Computed values

With r2SCAN+rVV10, we obtain for the Ti2Pd2Pt(110) surface (Cmcm, orthorhombic) a work function φ of 3.96 eV.

With r2SCAN+rVV10, we obtain for the Y2ThN(013) surface (Immm, orthorhombic) an E_surf of 1.23 J/m2.

Calculations on MgZn2S3 (Cmc2_1, orthorhombic) with derived from a search for surface states (r2SCAN) (remark: may differ on a face or cut of like energy) yield a semi-local surface gap normalised to the bulk value, E_g,surf/E_g,bulk of 100 %.

Calculations on Ti2Sn3O10 (P-42_1m, tetragonal) with r²SCAN yield a crystal density of 5.93 g/cm³, a decomposition energy (negative if stable) of 23 meV/atom and a cohesive energy of 5.60 eV atom⁻¹.

Experimentally, Pa (I4/mmm) has a volume of 24.94 Å³/atom (diffraction). Calculations on Pa (I4/mmm, tetragonal) with r²SCAN yield an atomic volume of 24.5 Å^3/atom.

With r²SCAN, we obtain for MgAl2SiN4 (I-42m, tetragonal) a crystal density of 3.21 g/cm³, a decomposition energy (negative if stable) of 43 meV/atom and a cohesive energy of 5.55 eV atom⁻¹.

Calculations on Na3Mn2SbO6 (C2/m, monoclinic) with HSE yield a computed E_gap of 2.69 eV.

With r2SCAN+rVV10, we obtain for the RbCuZrTe3(001) surface (P2_1/m, monoclinic) an E_surf of 0.35 J/m2.

Measurements on ScAlO3 (Pnma) find a volume of 9.30 Å³/atom (283 K, diffraction). Calculations on ScAlO3 perovskite (Pnma, orthorhombic) with r2SCAN, at 300 K with vibrations yield a V(300 K) from r2SCAN with phonon contributions of 9.40 Å^3/atom.

With r²SCAN, we obtain for HgBiAs (P3m1, trigonal) an atomic volume of 29.2 Å^3/atom.

Calculations on the Cu5Au6(031) surface (Immm, orthorhombic) with DFT-LDA yield a work function φ of 5.19 eV.

Calculations on Ag2HgGeSeS3 (Cm) with r²SCAN yield a crystal density of 5.77 g/cm³, a decomposition energy (negative if stable) of 12 meV/atom and a cohesive energy of 2.95 eV atom⁻¹.

Calculations on SrLaO2(O2) (Amm2, orthorhombic) with r2SCAN+rVV10 yield a crystal density of 4.91 g/cm³, a decomposition energy (negative if stable) of 167 meV/atom and a cohesive energy of 5.44 eV atom⁻¹.

In experiments on KGd(CO3)F2 (Fddd), the volume is 13.38 Å³/atom (diffraction). Calculations on KGd(CO3)F2 (Fddd, orthorhombic) with r²SCAN yield an atomic volume of 13.3 Å^3/atom.

Calculations on β-Al2TiO5 with G0W0 from r2SCAN yield a computed minimum direct gap minus fundamental gap from G0W0, excluding exciton binding of 0.23 eV.

Calculations on Be2Ge2As3P (C2) with G0W0 with spin-orbit coupling yield a computed E_gap of 1.45 eV.

With r2SCAN+rVV10, we obtain for Tl2ZnSiTe4 (I-42m, tetragonal) a bulk modulus B of 29 GPa.

With r²SCAN, we obtain for the (010) surface of Hf3BN2 (Immm) (remark: on (010), next to B and Hf) a r2SCAN E_act for surface dissociation of N2 (gas-phase initial state) of 0.92 eV, a kinetic barrier to dissociation of surface-bound N2 with the r2SCAN meta-GGA of 0.26 eV and a DFT-r2SCAN energy of side-by-side N2 dissociation products of -3.22 eV.

With HSE, we obtain for Sc7In8RuF48 (R-3, rhombohedral) a computed E_gap of 2.91 eV.

With r2SCAN+rVV10, we obtain for Zn2GeSe4 (I-42m, tetragonal) a formation energy of -0.60 eV atom⁻¹.

With r2SCAN+rVV10, we obtain for dolomite-type Mg0.5Cd0.5CO3 a bulk modulus B of 117 GPa.

With r2SCAN+D4, we obtain for Sb5Se5S2 (C2/m, monoclinic) a net magnetic moment μ of 0.00 μB/atom.

With learned potential, on a structure that it relaxed and DFT didn't, we obtain for the LaNiRuGe2(001) surface (P4/nmm, tetragonal) an adsorption energy of CO predicted by a machine-learned interatomic potential on its own optimized structure, with no DFT optimization of -0.91 eV.

Calculations on CuNbN2 (R-3m, rhombohedral) (face: (0 1 2), atoms: as cut) with a search for surface states (r2SCAN) yield a computed surface bandgap E_g of 0.29 eV.